Computed values

According to AM05, a (110) slab of Li-Ag compound Li3Ag (#225) (6.8 Å film) (remark: doubtful) has a density of states within about 0.2 eV of the Fermi energy of 0.389 states/eV per atom.

At the DFT-LDA level, a sheet of SnGeSe4 (P2/m) (2 layers) (remark: doubtful) shows a density of states within about 0.2 eV of the Fermi energy of 0.149 states/eV per atom.

According to r²SCAN, the (101) ThCr2Si2-type BaRh2As2 surface (#139) (3.8 Å film) has a density of states within about 0.2 eV of the Fermi energy of 1.075 states/eV per atom.

According to vdW-DF, the (110) surface of OsRuB4 (Pmm2) (12.2 Å film) has a density of states within about 0.2 eV of the Fermi energy of 0.302 states/eV per atom.

According to GGA-PBEsol, ordered TiSi0.5Ge0.5 (#187) (remark: doubtful) has a density of states within about 0.2 eV of the Fermi energy of 0.485 states/eV per atom.

According to GGA-PBE, a (100) slab of ordered Ta0.8Nb0.2C (about 9 Å thick ({211} on the underlying cubic axes), with Ti for the outermost Ta) has a density of states within about 0.2 eV of the Fermi energy of 0.365 states/eV per atom, a degree of spin polarisation around EF of -12.92 % and a maximum site-projected spin moment of 0.164 μB.

At the GGA-PBEsol level, a (001) slab of Pd-Ni compound Pd2Ni3 (#71) (6.8 Å film) shows a density of states within about 0.2 eV of the Fermi energy of 1.821 states/eV per atom, a degree of spin polarisation around EF of -78.86 % and a maximum site-projected spin moment of 0.800 μB.

According to WC, a (110) slab of ruthenium zinc silicide Ru2ZnSi (#123) (6.2 Å film) has a density of states within about 0.2 eV of the Fermi energy of 1.043 states/eV per atom.

According to GGA-PBEsol, a (100) slab of TiSi (titanium monosilicide) (#65) (10.9 Å film) has a density of states within about 0.2 eV of the Fermi energy of 0.642 states/eV per atom.

According to revPBE, Ru2Al3 (I4/mmm) has a density of states within about 0.2 eV of the Fermi energy of 0.253 states/eV per atom.

According to GGA-PBEsol, the (100) surface of Hf3Ge2 (P4/mbm) (7.1 Å film) has a density of states within about 0.2 eV of the Fermi energy of 1.111 states/eV per atom.

At the GGA-PBEsol level, FeB-type YPt shows a density of states within about 0.2 eV of the Fermi energy of 0.578 states/eV per atom.

At the GGA-PBEsol level, the Mg-Al compound MgAl4 (#12) shows a density of states within about 0.2 eV of the Fermi energy of 0.388 states/eV per atom.

At the LDA+SOC level, RuAsN (Pmn21) (remark: doubtful) shows a density of states within about 0.2 eV of the Fermi energy of 0.111 states/eV per atom.

At the GGA-PBEsol level, FeO (iron monoxide) (#131) (remark: not the ground state) shows a density of states within about 0.2 eV of the Fermi energy of 0.980 states/eV per atom, a degree of spin polarisation around EF of -69.56 % and a maximum site-projected spin moment of 1.979 μB. Experimentally, FeO (Fm-3m) has an ordered moment of 4.03 μB (for Fe, for the composition Fe₀.₉₉O, at 8 K, by neutron diffraction, on a powder).

According to PBE+D3(BJ), the (110) body-centered cubic elemental lithium surface (12.1 Å film) has a density of states within about 0.2 eV of the Fermi energy of 0.487 states/eV per atom.

At the vdW-DF-cx level, the (11-20) C1 S1 Ti1 Zr1 surface (#160) (10.0 Å film) shows a density of states within about 0.2 eV of the Fermi energy of 0.355 states/eV per atom.

According to WC, the (11-20) surface of MgAg (R-3m) (8.9 Å film) has a density of states within about 0.2 eV of the Fermi energy of 0.368 states/eV per atom.

According to GGA-PBEsol, the (010) Co1 Ge1 Ni1 Si1 surface (#26) (17.5 Å film) has a density of states within about 0.2 eV of the Fermi energy of 0.358 states/eV per atom.

At the DFT-LDA level, the (10-10) NiAs-type nickel monoselenide surface (12.5 Å film) shows a density of states within about 0.2 eV of the Fermi energy of 0.637 states/eV per atom.

According to GGA-PBEsol, Ge1 La1 Pt2 Si1 (#129) has a density of states within about 0.2 eV of the Fermi energy of 0.552 states/eV per atom.

According to r²SCAN, the (001) surface of rock-salt HfC (Fm-3m) (13.9 Å film) has a density of states within about 0.2 eV of the Fermi energy of 0.129 states/eV per atom.

At the DFT-LDA level, a two-dimensional (2D) nanosheet of TiBr3 (titanium(III) bromide) (#2) (1 layer) (remark: doubtful) shows a density of states within about 0.2 eV of the Fermi energy of 0.589 states/eV per atom and a degree of spin polarisation around EF of 99.59 %.

According to GGA-PBE, the (001) ZrSi2-type hafnium digermanide surface (9.4 Å film) has a density of states within about 0.2 eV of the Fermi energy of 0.345 states/eV per atom.

According to DFT-LDA, a (110) slab of TaC (tantalum(IV) carbide) (#216) (10.1 Å film) has a density of states within about 0.2 eV of the Fermi energy of 0.436 states/eV per atom.

At the GGA-PBE level, a (11-20) slab of NiAl (nickel monoaluminide) (about 8 Å thick ({110} on the underlying cubic axes), with In for the outermost Al) shows a density of states within about 0.2 eV of the Fermi energy of 0.714 states/eV per atom.

According to GGA-PBE, the (100) surface of IrO2 (P42/mnm) (11.2 Å film) has a density of states within about 0.2 eV of the Fermi energy of 0.800 states/eV per atom.

At the GGA-PBEsol level, a (11-20) slab of MoP (molybdenum monophosphide) (#187) (4.8 Å film) shows a density of states within about 0.2 eV of the Fermi energy of 0.406 states/eV per atom.

According to PBE+D3(BJ), a two-dimensional (2D) nanosheet of Mo1 Re1 S2 Se2 (#8) (2 layers) has a density of states within about 0.2 eV of the Fermi energy of 0.451 states/eV per atom.

At the GGA-PBEsol level, a (0001) slab of Ce2O3 (dicerium trioxide) (#164) (5.9 Å film) (remark: doubtful) shows a density of states within about 0.2 eV of the Fermi energy of 1.967 states/eV per atom.

At the PW91 level, the (001) cubic zirconium(III) nitride surface (9.1 Å film) shows a density of states within about 0.2 eV of the Fermi energy of 0.435 states/eV per atom.

According to GGA-PBE, a (110) slab of Rh-Cu-Al compound RhCuAl2 (#123) (4.2 Å film) has a density of states within about 0.2 eV of the Fermi energy of 0.583 states/eV per atom.